DFT-PBE run on cubic Zr6CuZn [Pm-3] finished: calculated band gap = 0.00 eV
MS2 run on monoclinic NbAsP [Cm], -2.25% uniaxial deformation along [010] finished: calculated band gap = 0.00 eV
DFT-HSE06 run on PbGe2SiO8 [P3m1] finished: calculated band gap = 3.02 eV
HSE06@PBE run on orthorhombic ordered In0.75Ga0.25P [Pmm2], +3% biaxial (001) strain at constant perpendicular cell length finished: calculated band gap = 1.10 eV; vs expt.: In0.75Ga0.25P (P63mc): band gap 1.6 eV (nanostructure, 10 K, photoluminescence assigned to band-to-band emission)
GW (G0W0@PBE) run on anatase TiO2 [I4_1/amd], under 8 GPa pressure finished: calculated band gap = 3.50 eV; vs expt.: TiO2 (anatase, I41/amd) at ambient pressure: band gap 3.2 eV
DFT-PBE run on orthorhombic Hf2VNbSi4 [Pmmm] finished: calculated band gap = 0.00 eV
rSCAN run on orthorhombic ordered Ta0.25Nb0.75C [Cmmm], (001) in-plane biaxial strain of +2% finished: calculated band gap = 0.00 eV
HSE06@PBE run on trigonal InGa2P3 [P3m1], (0001) in-plane biaxial strain of +1% finished: calculated band gap = 1.74 eV
HSE06@PBE run on hexagonal ordered W0.5Mo0.5S2 [P-6m2], ε = +3% along [11-20], all other strain components zero finished: calculated band gap = 1.32 eV; vs expt.: unstrained W0.5Mo0.5S2 (alloy, P63/mmc): band gap 1.4 eV (photoluminescence at ambient conditions)
PW91 run on orthorhombic Ni2InSb [Immm] finished: calculated band gap = 0.00 eV
HSE06@PBE run on trigonal InGaAlN3 [P3m1], +2.4% uniaxial deformation along [0001] finished: calculated band gap = 1.73 eV
HSE06@PBE run on GeSi5N8 [R-3m], +1.6% biaxial strain in the (0001) plane finished: calculated band gap = 3.36 eV
DFT-PBE run on rhombohedral ordered CaSe0.5Te0.5 [R-3m], (10-10) in-plane biaxial strain of -3% finished: calculated band gap = 1.37 eV
DFT-PBE run on monoclinic AlTaO4 [C2/m] finished: calculated band gap = 4.04 eV
PBE0@PBE run on monoclinic ZnCd2WN4 [Pc], (001) in-plane biaxial strain of +1.5% finished: calculated band gap = 3.14 eV
DFT-PBE run on tetragonal Pb2SnHfO6 [P4mm] finished: calculated band gap = 2.49 eV
DFT-PBEsol run on orthorhombic In3BAs3Bi [Amm2] finished: calculated band gap = 0.00 eV
DFT-PBE run on orthorhombic Ag6SnBi [Pmm2] finished: calculated band gap = 0.00 eV
GW (G0W0@PBE) run on trigonal InGaAlP3 [P3m1], shear strain of +3% between the [0001] and [11-20] directions finished: calculated band gap = 1.61 eV
DFT-r2SCAN run on hexagonal ZnTe [P6_3mc] finished: calculated band gap = 1.84 eV; vs expt.: ZnTe (P63mc): band gap 2.3 eV (nanostructure, micro-photoluminescence of single nanowires at room temperature)
DFT-PBE run on tetragonal ordered Sc0.5Al0.5N [P4/mmm] finished: calculated band gap = 0.76 eV
GW (G0W0@PBE) run on CaCN2 [R-3m] finished: calculated band gap = 5.41 eV
DFT-PBE run on tetragonal PbZn4Se5 [I4/mmm], under 3 GPa pressure finished: calculated band gap = 0.00 eV
DFT-r2SCAN run on CdSnO3 [C2/m], -1% biaxial strain in the (001) plane finished: calculated band gap = 1.13 eV; vs expt.: unstrained CdSnO3 (perovskite): band gap 3.0 eV
PW91 run on hexagonal InAlO3 [P6_3/mmc], at the lattice parameters of InGaO3 finished: calculated band gap = 1.52 eV
AM05 run on TaSiC2 [R3m] finished: calculated band gap = 0.00 eV
PBE+D3 run on GaTe, sheet finished: calculated band gap = 1.44 eV
WC run on tetragonal V2MnFe [P4/mmm] finished: calculated band gap = 0.00 eV
DFT-r2SCAN run on InGa4Bi5 [R3m] finished: calculated band gap = 0.00 eV
DFT-PBE run on cubic HgFeAl4Se8 [F-43m], at the lattice parameters of HgFeAl4S8 finished: calculated band gap = 0.00 eV
GW (G0W0@LDA) run on Janus SnSSe [P3m1], +0.75% biaxial strain in the (0001) plane finished: calculated band gap = 1.17 eV; vs expt.: SnSSe (alloy, P-3m1): band gap 1.59 eV (nanostructure, diffuse reflectance)
DFT-HSE06 run on trigonal ordered HfSTe0.5Se0.5 [P3m1] finished: calculated band gap = 0.00 eV